Crystal	Space group	Case	lab value	Functional	Remark	Result
ErGeS	P4/nmm, No. 129	-	-	GGA-PBEsol	-	enthalpy of formation -1.36 eV per atom
LaInGe	P3m1, No. 156	-	-	BLYP	doubtful: it includes the strain energy of another functional's geometry	enthalpy of formation -0.56 eV per atom
K2TiTeO6	Fm-3m, No. 225	-	-	GGA-PBEsol	-	electron band mass 0.43 m_0
NbPtSi	Pnma, No. 62	-	volume 15.00 Å³/atom (diffraction)	GGA-PBEsol	-	average volume per atom 15.0 Å³ per atom
Sr3MgCo2O6	C2	-	-	HSE	not the ground state	average volume per atom 15.3 Å³ per atom
RuPt3	Pm-3m, No. 221	-	-	LDA	-	average volume per atom 14.3 Å³ per atom
ZrTa2SiC2	P63mc, No. 186	-	-	r2SCAN-L	-	electronic density of states near the Fermi level (within about 0.4 eV) 0.365 states/eV per atom
AlInGa2As3Sb	Amm2, No. 38	-	-	PET-OMat-S+D3(BJ) (machine-learned potential)	-	polycrystalline shear modulus in the Voigt-Reuss-Hill approximation 30.62 GPa; isotropic Young's modulus in the Voigt–Reuss–Hill (VRH) scheme 77.95 GPa; highest Γ-point phonon frequency of the simulation cell 323.5 cm⁻¹; energy relative to the composition-weighted average of In2Ga2As3Sb and Al2Ga2As3Sb in their Amm2 forms 24.28 meV per atom; Poisson's ratio (Voigt–Reuss–Hill average) 0.273; theoretical Vickers hardness (Hv, empirical model) 4.623 GPa
GaBNP	Pmc21, No. 26	-3.6% uniaxial deformation along [100]	-	r²SCAN	-	lattice parameter a 3.115 Å; length of lattice vector b 5.727 Å; lattice parameter c 5.170 Å; D_calc 4.519 g/cm3; mean nearest-neighbor separation 1.786 Å; smallest first-neighbour distance of boron 1.606 Å
Sc2Ru2Al	Immm, No. 71	+0.8% (001) biaxial strain	-	PET-OMat-S (machine-learned potential)	-	lowest zone-center optical phonon frequency (negative if imaginary) 121.6 cm⁻¹
Ag2CdSiSe3Te	Cm, No. 8	-1.5% (100) biaxial strain	-	r²SCAN	-	energy relative to the unstrained structure 2.444 meV per atom; ⟨σ∥⟩ (tension positive) -0.951 GPa
InAlPAs	P3m1, No. 156	under +4.5% shear between [1-100] and [0001]	-	GGA-PBEsol	doubtful	⟨ε∞⟩ 10.41; isotropically averaged refractive index n(λ → ∞) 3.226
Pb2HfZrO6	P1	at 1.5 GPa	-	GGA-PBEsol	-	lowest zone-center optical phonon frequency (negative if imaginary) 23.29 cm⁻¹
TaNb4	R-3m	-	-	LDA	-	electronic density of states near the Fermi level (within about 0.2 eV) 1.466 states/eV per atom
Sc2CF2	P-3m1	-	-	LDA	-	lowest zone-center optical phonon frequency (negative if imaginary) 196.0 cm⁻¹
CaPt3P	I4mm, No. 107	-	-	HSE	-	average volume per atom 17.4 Å³ per atom
Ca2SiSe5	Cm, No. 8	-	-	GGA-PBEsol	-	D_calc 4.101 g/cm3; mean nearest-neighbor separation 2.451 Å; lattice parameter a 8.086 Å; length of lattice vector b 9.896 Å; lattice parameter c 5.462 Å; conventional-cell β 111.2 deg
TaNbGe	Fmmm	-	-	HISS+SOC	-	average volume per atom 16.6 Å³ per atom
AlNbO4	P2/c, No. 13	-	-	r²SCAN	-	θD from the mean sound velocity 672.5 K
CsKLiInCl6	P3m1, No. 156	-	-	PET-OMat-S (machine-learned potential)	-	highest Γ-point phonon frequency of the simulation cell 309.1 cm⁻¹
Y2Rh3Zn	R-3m, No. 166	-	-	GGA-PBEsol	-	electronic density of states near the Fermi level (within about 0.2 eV) 0.582 states/eV per atom; polycrystalline shear modulus in the Voigt-Reuss-Hill approximation 50.24 GPa; isotropic Young's modulus in the Voigt–Reuss–Hill (VRH) scheme 135.2 GPa; elastic constant C11 230.7 GPa; elastic constant C12 92.56 GPa; elastic constant C13 105.0 GPa
Ni2Pt	P-3m1	-	-	optB86b-vdW	-	electronic density of states near the Fermi level (within about 0.4 eV) 1.490 states/eV per atom; near-EF spin polarization -58.42 %; maximum atom-resolved spin moment 0.717 Bohr magnetons
NaIrSe2	R3m, No. 160	-	-	GGA-PBEsol	-	elastic constant C13 37.83 GPa; elastic constant C33 70.25 GPa; elastic constant C44 9.81 GPa; Poisson's ratio (Voigt–Reuss–Hill average) 0.341; polycrystalline P-wave velocity 3.503 km/s; polycrystalline shear wave velocity 1.723 km/s
PdNi5	Cmmm, No. 65	-	-	PET-OMat-S (machine-learned potential)	without LO-TO splitting	maximum zone-center phonon frequency (no LO-TO splitting) 272 cm⁻¹
K3PS4	I-43m	-	-	GGA-PBEsol	-	enthalpy of formation -0.99 eV per atom
Al4N3P	P-43m, No. 215	at 4 gigapascals	-	r²SCAN	without LO-TO splitting	maximum zone-center phonon frequency (no LO-TO splitting) 602 cm⁻¹
Ti2NAs	R3m, No. 160	-	-	MACE-MPA-0 (machine-learned potential)	-	average volume per atom 12.8 Å³ per atom
PbSn2ZnS4	Cm, No. 8	-	-	HSEsol	-	average volume per atom 24.3 Å³ per atom
Ce3AlN	Pm-3m, No. 221	-	-	HSE	-	theoretical electronic band gap 0.00 eV
LaInGa	P3m1, No. 156	-	-	r²SCAN	-	enthalpy of formation -0.72 eV per atom
Li2MnSnSe4	I-4, No. 82	+3% (001) biaxial strain	-	BLYP	-	maximum atom-resolved spin moment 4.206 Bohr magnetons
BaSrAuSb	F-43m, No. 216	-	-	PET-MAD-S 1.6 (machine-learned potential)	-	polycrystalline shear modulus in the Voigt-Reuss-Hill approximation 17.45 GPa; isotropic Young's modulus in the Voigt–Reuss–Hill (VRH) scheme 45.11 GPa; elastic constant C11 74.94 GPa; elastic constant C12 16.88 GPa; elastic constant C44 12.25 GPa; Poisson's ratio (Voigt–Reuss–Hill average) 0.292